Simulation summary

Task: estimate the PBEsol result for VCoNiSi (space group I-4m2, tetragonal) (at 16 gigapascals) (remark: doubtful).
Answer: average DOS within approximately ±0.2 eV of the Fermi level 0.661 states/eV per atom

Task: estimate the PBEsol result for SnSiO4 (space group C2, monoclinic) (remark: doubtful: it includes the strain energy of another functional's geometry).
Answer: formation energy from the elements -1.9 eV per atom

Q: What does PBEsol give for Ta4CN3 (space group R-3m, rhombohedral) (at 5 gigapascals)?
A: The V/N is 11 Å³ per atom.

Q: What does HSE06@PBE give for a sheet of Sb2Se2Te?
A: The calculated band gap Eg is 1.0 eV.

Q: What does PBEsol give for IrCoAl2 (space group P4/mmm, tetragonal) (uniaxial strain ∥ [001]: +3.6%)?
A: The a-axis lattice constant is 2.889 Å, the cell length c is 6.005 Å, the ρ is 10.11 g cm⁻³, the average nearest-neighbor distance is 2.509 Å, the distance from cobalt to the closest atom in its first coordination shell is 2.482 Å and the largest Co–ligand distance in the first coordination shell is 2.482 Å.

Q: What does HSE06 give for a sheet of magnesium monoxide?
A: The CBM depth below vacuum is 1.7 eV.

Q: What does PBEsol give for ThFe4Al8 (space group I4/mmm, tetragonal)?
A: The formation energy from the elements is -0.4 eV per atom.

Q: What does LDA give for niobium monophosphide (space group I4_1md, tetragonal)?
A: The lowest Γ-point phonon frequency excluding acoustic modes (imaginary reported as negative) is 187.8 1/cm.

Q: What does HSE06 give for a sheet of Pb3GeSSe2Te (remark: doubtful)?
A: The IP is 4.9 eV.

Task: estimate the PBE result for cobalt difluoride (space group P4_2/mnm, tetragonal) (remark: doubtful).
Answer: directionally averaged hole effective mass (harmonic mean) 4.653 m₀, ν_VRH 0.355, transverse acoustic velocity vT in polycrystalline form 2.726 km s⁻¹ and Debye temperature from elastic constants 398.4 K
Measurements on CoF2 (P42/mnm) find a Poisson's ratio of 0.347 (rutile, 298 K, Hill average from single-crystal elastic constants, ultrasonic pulse), a transverse speed of sound of 2.866 km/s (rutile, 298 K, isotropic Hill average from single-crystal elastic constants, ultrasonic pulse) and a Debye temperature of 422.5 K (rutile, 298 K, from elastic constants, from Hill average sound velocities at room temperature, ultrasonic pulse).

Q: What does PBE give for Pb2SnTiO6 (space group Pmm2, orthorhombic)?
A: The a-axis lattice constant is 4.034 Å, the b-axis length is 8.002 Å, the cell length c is 4.278 Å, the ρ is 8.140 g cm⁻³ and the average nearest-neighbor distance is 2.065 Å.

Task: estimate the revPBE result for Zr10CrSb5 (space group I422) (+2% uniaxial strain along [110]).
Answer: average DOS within approximately ±0.4 eV of the Fermi level 0.883 states/eV per atom, E(ε) − E(0) 4.878 meV atom⁻¹ and uniaxial stress (+ tensile, − compressive) 3.452 GPa

Q: What does PBEsol give for antifluorite dilithium oxide (+3.6% equibiaxial strain in (001))?
A: The V/N is 9 Å³ per atom.
Measurements on unstrained Li2O (Fm-3m) find a volume of 8.26 Å³/atom (diffraction).

Q: What does PBE give for SnPbGe2 (space group P-4m2, tetragonal) (uniaxial strain ∥ [001]: -1%) (remark: doubtful: it includes the strain energy of another functional's geometry)?
A: The E(ε) − E(0) is 2.074 meV atom⁻¹.

Q: What does MACE-MPA-0 (machine-learned potential) give for Si3C (space group R3m) (-1.5% uniaxial strain along [1-100])?
A: The V/N is 15 Å³ per atom.

Q: What does PBEsol give for Pb2SnS2Se (space group I4mm, tetragonal) (uniaxial strain ∥ [100]: +0.5%)?
A: The cell length c is 17.74 Å, the ρ is 7.190 g cm⁻³, the average nearest-neighbor distance is 2.891 Å, the distance from selenium to the closest atom in its first coordination shell is 2.967 Å, the largest Se–ligand distance in the first coordination shell is 3.054 Å and the average lateral strain is -0.161 %.

Task: estimate the PET-OMat-S (machine-learned potential) result for Cu6S5Te (space group P3m1, trigonal).
Answer: compression modulus 76 GPa

Task: estimate the HSE06 result for Al2SeS (space group P-6m2).
Answer: calculated lowest direct bandgap 3.201 eV

Task: estimate the r2SCAN+rVV10 result for BAlAsSb (space group Pmm2, orthorhombic).
Answer: calculated band gap Eg 0.0 eV

Task: estimate the PBE result for In4GaAl2P7 (space group R3m).
Answer: electron effective mass 0.10 m₀

Task: estimate the PBE result for hexagonal silver nickel oxide (space group P6_3/mmc, hexagonal).
Answer: formation energy from the elements -0.7 eV per atom

Task: estimate the LDA result for NaCuBr2 (space group P4/mmm, tetragonal).
Answer: C33 88.52 GPa and C44 12.12 GPa

Q: What does PBEsol+D3(BJ) give for Ga2AlAs3 (space group Imm2, orthorhombic) (-2% equibiaxial strain in (001))?
A: The calculated lowest direct bandgap is 1.133 eV.

Task: estimate the PBEsol result for tetragonal LaOF (space group P4/nmm) (-2.4% uniaxial strain along [110]).
Answer: V/N 15 Å³ per atom
Experimentally, unstrained LaOF (P4/nmm) has a volume of 16.32 Å³/atom (diffraction).